First-principles data

| Crystal | Space group | System | Method | Remark | Result | experiment |
|---|---|---|---|---|---|---|
| monoclinic ordered SnS₀.₇₅Se₁.₂₅ | No. 8 | -2% isotropic strain within the (100) plane | PBEsol+D3(BJ) | - | hole conductivity effective mass (directional harmonic mean) 0.428 m_0 | - |
| 2H-tungsten diselenide | - | uniaxial strain ε = +1% along [112̄0] | PBE+D3(BJ) | - | atomic volume 20.0 Å3/atom | unstrained WSe2 (P63/mmc): volume = 20.15 Å³/atom (diffraction) |
| orthorhombic RuCoPdNi | No. 47 | - | PET-OMat-S (machine-learned potential) | - | G_Hill 86.46 GPa; aggregate Young's modulus Y (VRH) 225.1 GPa; Poisson's ratio (Voigt–Reuss–Hill average) 0.302; longitudinal wave velocity of the polycrystalline aggregate 5.383 km s⁻¹; polycrystalline shear wave velocity 2.867 km s⁻¹; Debye temperature (elastic) 407.4 K | - |
| Sr2SbTaO6 | P4/mmm | - | GGA-PBEsol | - | density of states within about 0.2 eV of the Fermi energy 0.109 states/eV per atom | - |
| Pb4GeSeTe4 | R3m | -1.6% biaxial strain in the (0001) plane | GGA-PBEsol | - | atomic volume 30.4 Å3/atom | - |
| trigonal BaPb₂P₂ | No. 164 | - | PET-OMat-S (machine-learned potential) | - | formation energy -0.49 eV per atom | - |
| tetragonal GeSc₂Te₄ | No. 119 | - | GGA-PBEsol | - | formation energy -0.93 eV per atom | - |
| FeCo3B2 | Fmm2 | - | SevenNet-l3i5 (machine-learned potential) | - | formation energy -0.32 eV per atom | - |
| monoclinic WMo₂S₆ | No. 8 | uniaxial strain ε = -1.5% along [010] | PBE+D3(BJ) | - | atomic volume 17.1 Å3/atom | - |
| tetragonal Sr₂TiSnO₆ | No. 87 | +2.4% isotropic strain within the (001) plane | GGA-PBE | - | atomic volume 13.4 Å3/atom | - |
| fcc molybdenum | - | - | GGA-PBE | - | density ρ 9.968 g/cm³; mean distance to the closest neighbouring atom 2.827 angstrom; lattice parameter along the a axis 3.999 angstrom; mean bond length between the Mo site and its 12 nearest neighbours 2.827 angstrom | Mo (Im-3m): density = 10220 kg/m³ (>99% pure) |
| orthorhombic KBaI₃ | No. 62 | - | WC | - | calculated band gap 4.06 eV | - |
| β-silver telluride | - | - | rSCAN | - | calculated band gap 0.00 eV | band gap = 0.05 eV |
| trigonal AuAg₂Sb | No. 156 | - | PET-OMat-S (machine-learned potential) | without LO-TO splitting | highest Γ-point phonon frequency 145 1/cm | - |
| PbZn4Se5 | Imm2 | - | DFT-LDA | doubtful | hole conductivity effective mass (directional harmonic mean) 1.020 m_0 | - |
| hcp copper | No. 194 | -2% isotropic strain within the (0001) plane | GGA-PBE | without LO-TO splitting | highest Γ-point phonon frequency 244 1/cm | - |